First-principles data

compound & symmetry & case & theory & result & measured \\
\hline
2H-stannic sulfide & - & -3% biaxial strain in the (0001) plane, other dimensions held & PBE+D3 & calculated electronic band gap 1.3 eV & unstrained SnS2 (hexagonal, P-3m1): band gap = 2.3 eV \\
TiAl3-type TaGa3 & - & - & PET-OMat-S (machine-learned potential) & average volume per atom 16 Å³/atom & volume = 16.05 Å³/atom (diffraction) \\
cubic aluminium (Al) & Fm-3m, no. 225 & at 10 GPa & GGA-PBE & average volume per atom 15 Å³/atom & Al (Fm-3m) at ambient pressure: volume = 16.41 Å³/atom (diffraction) \\
D022 niobium trialuminide & I4/mmm, no. 139 & - & r²SCAN & average volume per atom 16 Å³/atom & - \\